compound; symmetry; system; functional; remark; result; measured
tetragonal Mg₂GaVP₄; I4̄; (100) biaxial strain, ε∥ = +2%, ε⊥ = 0; DFT (PBEsol); -; "strain energy 7.437 meV atom⁻¹; mean in-plane stress σ∥ (positive = tensile) 2.637 GPa"; -
ErNbO4; I-4m2; +4.5% biaxial strain in the (001) plane; DFT (PBEsol); -; net magnetic moment μ 0.5 μ_B/atom; -
orthorhombic SrCaZr₂O₆; Imm2; -; DFT (PBE); -; cell volume per atom 14 Å^3/atom; -
hexagonal WMoS₂Se₂; P6̄m2; -; DFT (PBE); -; calculated smallest valence-to-conduction band gap at the same k-point 0.641 eV; WMoS2Se2 (alloy, P63/mmc): optical gap = 1.74 eV (nanostructure, UV-Vis absorbance)
rhombohedral ordered SnS₀.₂Se₀.₈; R3̄m; under biaxial strain of +1% in the (0001) plane; DFT (PBEsol); -; calculated band gap 0.0 eV; -
ZrTiS4; P21/m; -; DFT (PBE); -; cell volume per atom 19 Å^3/atom; -
chalcopyrite magnesium silicon diphosphide; -; uniaxial [001] strain of -0.8%; DFT (PBEsol); -; mean ε_trans 0.294 %; -
O3-NaNiO2; R-3m; at 5 GPa; DFT (PBE); -; "cell length a 2.961 Å; c-axis lattice parameter 15.43 Å; density 4.834 g cm⁻³; average distance from each atom to its closest neighbor 2.065 Å"; "NaNiO2 (CsCl2I type, R-3m) at ambient pressure: a = 2.96 Å (high-temperature form, stable above 220 C); NaNiO2 (monoclinic low-temperature form, C2/m) at ambient pressure: density = 4.72 g/cm³"
TiN; P63/mmc; on the lattice of ZrN; vdW-DF-C09; doubtful; average band velocity magnitude at EF 2.871 10⁵ m/s; -
tetragonal Pr₂AuO₄; I4/mmm; at the lattice parameters of La₂AuO₄; DFT (PBEsol); -; "DOS within ~0.2 eV of EF 2.120 states/eV per atom; spin polarization around the Fermi energy 97.36 %; largest local magnetic moment (spin contribution) 1.842 μB"; -
orthorhombic ordered Ti₀.₂₅Zr₀.₇₅O₂; C222; -; MACE-MPA-0+D3(BJ) (machine-learned potential); -; E_f -3.4 eV atom⁻¹; -
hexagonal LaCu₂; P6/mmm; -; DFT (PBE); -; "DOS within ~0.2 eV of EF 0.637 states/eV per atom; average band velocity magnitude at EF 5.244 10⁵ m/s"; -